First-principles data

| formula | symmetry | system | method | remark | result | experiment |
|---|---|---|---|---|---|---|
| Cd | Fm-3m | - | r²SCAN+rVV10 | - | volume 21.1 Å³/atom | Cd (P63/mmc): volume 21.59 Å³/atom (diffraction) |
| KBiNb4O4F16 | Pnn2 | - | r²SCANh | - | theoretical band gap 5.75 eV | - |
| trirutile-type Al2TeO6 | - | - | r2SCAN meta-GGA | - | net magnetic moment 0.00 μB/atom | - |
| TlCuZrSe3 | Cmcm | - | r2SCAN meta-GGA | - | shear modulus 23 GPa; Young's modulus 58 GPa | - |
| KAcS2 | P4/mmm | - | HSE06 hybrid DFT | - | theoretical least direct gap 1.65 eV; theoretical band gap with spin-orbit coupling 1.35 eV | - |
| Zr2Al5Si | C2/m | (112) surface | r2SCAN meta-GGA | - | surface energy 1.55 J/m2 | - |
| SrZn2Al2Ge2 | P-3m1 | - | r2SCAN meta-GGA | - | formation energy -0.32 eV/atom | - |
| Bi3TaO7(001) slab | Cmcm | - | r2SCAN meta-GGA | perhaps lowered by a distortion | surface energy 0.56 J/m2 | - |
| titanium borate | C2/c | - | r²SCAN+U | the magnetic order is undecided | net magnetic moment 0.20 μB/atom | - |
| NiPd3O6 | Pbam | - | r²SCAN+U | - | formation energy -0.75 eV/atom | - |
| Li2Cu5Zn5 | Pmm2 | - | r2SCAN meta-GGA | - | density 7.32 g/cm³; energy above competing phases 16 meV/atom; cohesive energy 2.62 eV/atom; states at Fermi level 0.25 per eV per atom | - |
| Mg3H2O2(0001) slab | R-3m | - | r²SCAN+rVV10 | - | surface energy 0.14 J/m2 | - |
| PtIrTeSe3 | Pm | - | r2SCAN meta-GGA | - | net magnetic moment 0.00 μB/atom | - |
| Be15CrO16 | P-4m2 | - | r²SCAN+U | - | formation energy -2.96 eV/atom | - |
| MgHfH4 | P6_3mc | - | Ziman's formula (on r²SCAN's electron-phonon coupling, with PBEsol's spin-orbit correction) | - | rise of the phonon-limited resistivity with temperature at 300 K in r2SCAN, with any correction for spin-orbit coupling 0.429 % per K | - |
| ZnAlAsSe | Pmm2 | - | r²SCAN+rVV10 | - | formation energy -0.68 eV/atom | - |
| W4Al3B4 | P42/nmc | - | Meep, on r²SCAN+rVV10 | - | contrast of the mask's dense lines 95.4 %; mask's difference in best focus between two pitches 4.9 nm | - |
| thionyl fluoride | P2_1/c | - | HSE06+D3 | - | theoretical least direct gap 7.16 eV; density 2.14 g/cm³; energy above competing phases -30 meV/atom | - |
| aluminum nitride | P6_122 | - | HSE06 hybrid DFT | - | theoretical band gap 1.95 eV | AlN (hexagonal): band gap 6.2 eV (300 K, direct) |
| MgIn2SnAs4 | I-42m | - | r²SCAN+rVV10 | - | bulk modulus 58 GPa | - |
| Lu2ZnS4 | P3m1 | gap: HSE06, wavelength: 589, thickness: 500 | r²SCAN+rVV10 | - | theoretical Kane energy of the transition across the least direct gap 0.35 eV | - |
| Hg2NbSbO6 | C2 | - | HSE06 hybrid DFT | - | volume 18.1 Å³/atom | - |
| CaY6Bi2MgSe6(100) slab | Fm-3m | - | r²SCAN+rVV10 | - | surface energy 0.55 J/m2 | - |
| ordered Mg0.75Cd0.25Sb2 | C222 | - | HSE06 hybrid DFT | - | theoretical least direct gap 1.30 eV | - |